Computed values

Within HISS, the (100) BeZnS₂ surface in Pna2₁ (15.5 Å slab) is found to have a theoretical band gap of 4.9 eV.
A chromium substitutional on bismuth in monoclinic Ba₂BiTaO₆ (substituted fraction x = 1/4) was studied in r2SCAN, where its theoretical largest E_g near the Fermi energy equals 1.496 eV and its theoretical highest occupied to lowest unoccupied eigenvalue gap equals 1.496 eV. As measured, Ba2BiTaO6 (R-3) has a band gap of 3.2 eV (film, 40 nm, optical absorption).
Within r2SCAN, a neutral lanthanum self-interstitial in La₂Rh₂Au in P4/mbm (supercell size: 30 atoms) is found to have a maximum atomic displacement in the host lattice of 0.998 angstrom.
Within vdW-DF3-opt2, a free-standing 2D crystal of CoSBr in C2/m (2 layers thick) is found to have an electron affinity (EA) of 5.1 eV.
Within PBEsol, Ir₄Sb₃AsTe₄ in P1 is found to have an energy of mixing ΔE_mix (reference states: IrAsTe and IrSbTe, both in space group Pca21) of 17.04 meV/atom.
Within PBEsol, the (110) Be₂SeTe surface in I4̄2d (9.5 Å slab) is found to have an ionization potential of 5.6 eV.
The (010) surface of BaCF in C2/m (6.5 Å film) was studied in PBEsol+D3, where its ionization potential equals 3.6 eV.
A zirconium substitutional on hafnium in C14 Laves phase HfMn₂ (substituted fraction x = 1/12) was studied in r²SCAN+rVV10 (remark: doubtful: the cells may be in different spin or electronic states, so their differences needn't come from the stated change), where its ΔE_sub equals 0.0 eV.
Within PBEsol, Cs2AgPbBr3Cl3 in Fmm2 (remark: doubtful: the cell and its end members may not have kept one structure) is found to have an energy of mixing ΔE_mix (reference states: Cs₂AgPbCl₆ and Cs₂AgPbBr₆, both in space group I4/m) of 4.099 meV/atom.
Within BEEF-vdW, a neutral platinum-on-iridium antisite defect in Ir₂RhPt in P4/mmm (supercell size: 32 atoms) is found to have a D(E) averaged from about 0.4 eV below to about 0.4 eV above E_F of 1.351 states/eV per atom.
TiTa₄W₅ in P4/mmm was studied in PBEsol, where its theoretical band gap equals 0.0 eV.
Hf₄PtGa₃ in Pmm2 was studied in MS-B86bl, where its D(E) averaged from about 0.4 eV below to about 0.4 eV above E_F equals 0.565 states/eV per atom.
A neutral La vacancy in La2ZrPd9 in P4/mmm (24-atom cell) was studied in r2SCAN, where its D(E) averaged from about 0.4 eV below to about 0.4 eV above E_F equals 0.451 states/eV per atom.
A neutral W-on-Ti antisite in TiW2 in I4/mmm (27-atom cell) was studied in r2SCAN, where its average outward movement of the atoms coordinating the defect site equals -0.024 angstrom and its maximum atomic displacement in the host lattice equals 0.025 angstrom.
BaCa2Zn11 in Immm was studied in PBEsol, where its D(E) averaged from about 0.4 eV below to about 0.4 eV above E_F equals 0.357 states/eV per atom, its G_H equals 28.56 GPa, its isotropic Young's modulus in the Voigt–Reuss–Hill (VRH) scheme equals 73.89 GPa, its frequency of the highest optical mode at Γ in the computed cell equals 227.3 cm⁻¹, its energy of mixing ΔE_mix (reference states: Ca₃Zn₁₁ and Ba₃Zn₁₁, both in space group Immm) equals -13.16 meV/atom and its Voigt-Reuss-Hill Poisson ratio ν_VRH equals 0.294.
Hf₅MnRh₄ in P4/mmm was studied in r²SCAN+rVV10 (remark: doubtful), where its D(E) averaged from about 0.2 eV below to about 0.2 eV above E_F equals 0.728 states/eV per atom.
A neutral barium self-interstitial in BaCuAs in P2₁3 (supercell size: 24 atoms) was studied in r2SCAN, where its theoretical largest E_g near the Fermi energy equals 0.493 eV and its theoretical highest occupied to lowest unoccupied eigenvalue gap equals 0.000 eV.
Within HSE06, a neutral molybdenum-on-tungsten antisite defect (next to 12 Co, 1 Mo and 3 W) in NbW₂MoCo₈ in P3m1 (supercell size: 36 atoms) is found to have a D(E) averaged from about 0.4 eV below to about 0.4 eV above E_F of 0.799 states/eV per atom.
the (112̄0) Ta₄C₂SbAs surface in P6̄m2 (6.6 Å slab) was studied in PBEsol, where its D(E) averaged from about 0.2 eV below to about 0.2 eV above E_F equals 0.602 states/eV per atom.
An iron substitutional on scandium in YScO₃ in Pnma (Fe doping level: 12.5%) was studied in SCAN+rVV10 (remark: doubtful: the run may have ended in a false, metastable or unconverged electronic or spin state), where its total magnetic moment per cell equals 1.003 μB and its largest on-site spin moment equals 0.968 μB.
A free-standing 2D crystal of Sb₂S₃ in P2₁/c (2 layers thick) was studied in rVV10, where its electron affinity (EA) equals 4.3 eV.
the (010) Al₃B₂P₄As surface in Cm (3.6 Å slab) was studied in r2SCAN, where its electron affinity (EA) equals 3.8 eV.
the (001) TlTaF₆ surface in Fm3̄m (9.4 Å slab) was studied in PBEsol, where its E_surf equals 0.0 J m⁻².
Within LDA, the (112̄0) GeS surface in R3m (9.4 Å slab) is found to have an ionization potential of 4.9 eV. Experimentally, GeS (orthorhombic (GeS-type, Pnma)) has an ionisation energy of 5.7 eV (photoemission).